With PBE+D3, we obtain for a 2D form of β-indium monoselenide (1 layer) a calculated band gap of 1.60 eV. Experimentally, bulk InSe (P63/mmc) has a band gap of 1.28 eV.